First-principles data

| Crystal | Space group | Case | Functional | Remark | Result | observed |
|---|---|---|---|---|---|---|
| NaGdBr4 | P2/c | - | r2SCAN+rVV10 | - | formation energy -1.99 eV per atom | - |
| indium pyrosilicate (In2Si2O7) | C2/m | - | HSE06 hybrid DFT | - | net magnetic moment 0.00 μB per atom | - |
| MoAlB MAB phase | Cmcm | - | r2SCAN+rVV10 | - | elongation of the equilibrium shape 1.02; flatness of the equilibrium shape 1.2; share of the equilibrium shape on its main form of face 46 %; mean surface energy of the equilibrium shape 2.55 J/m²; formation energy of a 5 nm particle -0.247 eV per atom; sphericity of the equilibrium shape 0.92 | - |
| rock-salt tantalum(IV) carbide | Fm-3m | - | DFT-LDA | - | bulk modulus 361 GPa | bulk modulus 330 GPa (298 K, isothermal) |
| hafnium zirconate (HfZrO4) | P2_1/c | - | r2SCAN meta-GGA | - | formation energy -3.77 eV per atom | - |
| LiScSb(111) | P4/nmm | - | r2SCAN+rVV10 | - | work function 3.77 eV | - |
| Mn2Ni | Pnma | - | r2SCAN, from the Fermi surface | - | mean plasma frequency 1.62 eV | - |
| ZrNb5C5 | C2/m | - | DFT (PBEsol) | - | formation energy -0.68 eV per atom | - |
| InGa3O6 | Cm | - | r2SCAN meta-GGA | - | electrons' distance to the next band at their edge 3.92 eV; holes' least distance to the next band, among the states near their edge 0.22 eV; hole mass in the lightest direction 0.66 mₑ; distance from the holes' edge to the other spin's 0.00 eV; holes' distance to the next band at their edge 0.48 eV | - |
| NiS2O6F2 | R-3 | - | r2SCAN+U+rVV10 | - | formation energy -1.63 eV per atom | - |
| MnNi6Al | P4/mmm | - | r2SCAN meta-GGA | - | net magnetic moment 0.80 μB per atom | Mn0.5Al0.5Ni3 (alloy, Pm-3m): saturation moment per atom 0.465 μB (Spontaneous magnetisation extrapolated to 0 K) |
| SrNdAlO4 | I4mm | - | r2SCAN+rVV10 | 4f moments left out | net magnetic moment 0.00 μB per atom | - |
| CaPrCrO4 | Cmc2_1 | - | r2SCAN+rVV10 | or more | hole mass in the heaviest direction 50 mₑ | - |
| Sm3Cu3Sb4 | I-43d | interstitial Cu | the study of a defect (r2SCAN, against HSE06's band edges) | - | defect's formation energy in mid-gap, under the growth that favours it 1.27 eV; interstitial's formation energy in mid-gap, from its element 1.27 eV | - |
| BiGa7Nb8O32 | Cm | - | r2SCAN meta-GGA | - | electronic permittivity by r2SCAN 4.38 | - |
| Ca15PbGe16O48 | Cm | start: r²SCAN | GW (G0W0@r2SCAN) | - | calculated band gap 3.63 eV | - |
| SrPd2Zn3(30-31) | P6/mmm | - | r2SCAN meta-GGA | - | surface energy 1.02 J/m² | - |
| LaMg3Mn2O8(100) | Amm2 | - | r2SCAN meta-GGA | perhaps lowered by a distortion | surface energy 0.34 J/m² | - |
| mercury(I) tungstate (Hg2WO4) | C2/c | (010) surface plane | the study of adsorption in HSE06+D4 (starting from r2SCAN's structures) | at this coverage | adsorption energy of OH by HSE06+D4 1.86 eV | - |
| Ca8Bi5As | I-4 | - | r2SCAN+rVV10 | - | net magnetic moment 0.00 μB per atom | - |
| In2Se2S | I41md | (110) surface | the study of adsorption in HSE06 (starting from r2SCAN+rVV10's structures) | - | adsorption energy of CO by HSE06 -0.17 eV | - |
| Ba4O3(OH)2 | P-3m1 | - | r2SCAN meta-GGA | - | elongation of the equilibrium shape 1; flatness of the equilibrium shape 3.825; share of the equilibrium shape on its main form of face 65 %; mean surface energy of the equilibrium shape 0.20 J/m²; formation energy of a 5 nm particle -2.311 eV per atom; sphericity of the equilibrium shape 0.65 | - |
| AgPtTeO6 | C2/c | - | HSE06 hybrid DFT | - | calculated band gap 1.28 eV | - |
| BaGaAlTe4(100) | P4/nbm | - | r2SCAN meta-GGA | on (100), nearest to Ga and Te | barrier to splitting adsorbed H2 in r2SCAN 1.48 eV; barrier to splitting gaseous H2 in r2SCAN 1.388 eV; transition-state energy for splitting H2 in r2SCAN 1.39 eV | - |
| γ-gallium monoselenide | - | neutral missing gallium atom, Ga-rich conditions | r2SCAN+rVV10 | - | formation energy 2.51 eV | - |
| 3R-niobium(IV) selenide | - | - | rev-vdW-DF2 | - | net magnetic moment 0.00 μB per atom | - |
| ZrBe8Sn7As12P4 | P1 | - | r2SCANh | - | net magnetic moment 0.00 μB per atom | - |
| BiMgO3 | P2_1/c | - | r2SCAN meta-GGA | - | net magnetic moment 0.00 μB per atom | - |
| CsYGeS4 | P2_1 | - | r2SCAN meta-GGA | - | net magnetic moment 0.00 μB per atom | - |
| Ca4ZrTi3Ge4O20 | P-1 | - | r2SCAN meta-GGA | - | volume 12.3 Å³ per atom | - |
| Ti5Bi(001) | P2_1/m | - | r2SCAN+rVV10 | - | surface energy 1.50 J/m² | - |
| Mn3FeGe2(011) | Ibam | - | r2SCAN meta-GGA | - | work function 4.46 eV | - |